| formula | symmetry | system | theory | remark | result | experiment |
|---|---|---|---|---|---|---|
| perovskite RbCaH3 | - | +0.8% biaxial strain in the (001) plane | PBEsol+D3(BJ) | - | cell volume per atom 17 Å³/atom | unstrained RbCaH3 (Pm-3m): volume 18.80 Å³/atom (diffraction) |
| tetragonal Sc5Au3 | P4/mmm | - | DFT (r2SCAN) | - | density of electronic states g(E) within roughly 0.2 eV on either side of the Fermi level 1.267 states/eV per atom; Voigt–Reuss–Hill shear modulus 35.01 GPa; VRH-averaged elastic modulus E 92.30 GPa; c11 129.4 GPa; c12 61.07 GPa; c13 71.86 GPa | - |
| orthorhombic La3Cu | Imm2 | - | DFT (r2SCAN) | - | density ρ 6.588 g/cm3; mean nearest-neighbor separation 3.051 Å; lattice parameter a 3.681 Å; cell length b 11.37 Å; unit-cell edge length c 5.783 Å; minimum Cu–neighbor distance d_min 3.042 Å | - |
| monoclinic SnGeSi3 | C2/m | - | DFT-LDA | doubtful: it includes the strain energy of another functional's geometry | heat of formation 0.1 eV/atom | - |